Formula & Space group & Case & lab value & Method & Remark & Result \\
\hline
Ta3O6N & C2/m, no. 12 & - & - & r2SCAN+rVV10 & - & average volume per atom 14 A^3/atom \\
VCr & Pm-3m, no. 221 & - & - & r²SCAN & - & ΔE_f 0.0 eV atom⁻¹ \\
BaB4S7 & Pmn21, no. 31 & Ag at an interstitial site & - & r2SCAN+rVV10 & - & ΔV_rel(Ag_i) 25.0 Å^3; ΔM_tot of the cell on adding one Ag atom 0.00 μ_B \\
HfTa2Si6 & C222, no. 21 & - & - & r²SCAN & - & G-modulus 144 GPa; elastic modulus (E) 341 GPa \\
Na3HoI6 & C2, no. 5 & - & - & r2SCAN+rVV10 & - & ρ_calc 4.44 g/cc; E_hull (compound itself excluded from the hull) 10 meV/atom \\
Zr3Ge2 & P4/mbm, no. 127 & (211) surface plane & - & the study of adsorption in HSE06 (starting from r2SCAN's structures) & - & HSE06 adsorption energy of O -3.151 eV \\
clinopyroxene CaCoGe2O6 & - & - & - & r2SCAN+U & - & ΔG(*OH) 0.79 eV; OER overpotential 0.82 V; reaction Gibbs energy ΔG of the OH-to-O step 2.05 eV; absolute deviation of ΔG_O − ΔG_OH from 1.6 eV 0.45 eV \\
KV3O8 & P21/m & - & - & r²SCAN & - & electronic contribution to the dielectric constant from r2SCAN 4.22 \\
ordered ZnTe0.5S0.5 & I-42d, no. 122 & - & ZnTe0.5S0.5 (alloy): band gap = 2.36 eV & HSE06 & - & computed minimum direct energy gap 2.57 eV; computed band-gap energy (incl. SOC) 2.43 eV \\
La3Co & Pnma, no. 62 & He at an interstitial site & - & r²SCAN & - & single-atom helium binding energy in the host -1.13 eV; ΔV_rel(He_i) 8.6 Å^3; ΔM_tot of the cell on adding one He atom -0.16 μ_B \\
ordered ScSe0.75S0.25 & Cmmm, no. 65 & - & - & r²SCAN & - & magnetization M 0.0 μB/atom \\
GdScS3 & Pnma & - & band gap = 2.1 eV (optical band gap) & HSE06 & - & computed bandgap 2.8 eV \\
SrY2Te4 & P2/m, no. 10 & - & - & r2SCAN+rVV10 & - & bulk modulus K 35 GPa \\
V2RuGe & Ama2 & (100) surface & - & r²SCAN & - & work function Φ 4.2 eV \\
ThAuAl2 & Cmcm, no. 63 & (010) surface plane & - & the study of adsorption in HSE06+D4 (starting from r2SCAN's structures) & - & COOH adsorption energy (HSE06+D4) -1.69 eV; HCOO adsorption energy (HSE06+D4) -3.16 eV; HSE06-D4 relative adsorption energy ΔΔE_ads(COOH − HCOO) 1.47 eV \\
BiMgO3 & R3, no. 146 & - & - & r2SCAN+rVV10 & - & magnetization M 0.0 μB/atom \\
ordered Cd0.8Zn0.2O & R3m, no. 160 & N at an interstitial site & - & r²SCAN & - & ΔV_rel(N_i) 18.9 Å^3; ΔM_tot of the cell on adding one N atom 2.01 μ_B \\
RhAu4 & I4/m, no. 87 & (231) surface plane & - & r2SCAN+rVV10 & - & work function Φ 5.2 eV \\
MnSn2O6 & P42/mnm, no. 136 & - & - & HSE06 & - & computed bandgap 2.5 eV \\
Ba2LaPaO6 & Fm-3m, no. 225 & (100) surface plane & - & r²SCAN & perhaps lowered by a distortion & γ_surf 0.8 J m-2 \\
Sc2Se3 (scandium(III) selenide) & Fddd, no. 70 & Ag at an interstitial site & - & the study of a defect (r2SCAN, against HSE06's band edges) & - & formation energy of the defect with the Fermi level at mid-gap, under growth conditions that favour it 0.38 eV; interstitial formation energy at mid-gap (elemental reference) 0.38 eV \\
As2O5 (arsenic pentoxide) & P212121, no. 19 & - & - & HSE06 & - & computed bandgap 3.8 eV \\
Y2Ti2O5S2 (YTOS) & I4/mmm, no. 139 & - & band gap = 1.9 eV & HSE06 & - & computed minimum direct energy gap 1.96 eV; computed band-gap energy (incl. SOC) 1.91 eV \\
ScU4N5 & I4/mmm, no. 139 & - & - & r²SCAN & the magnetic order is undecided & magnetization M 0.0 μB/atom \\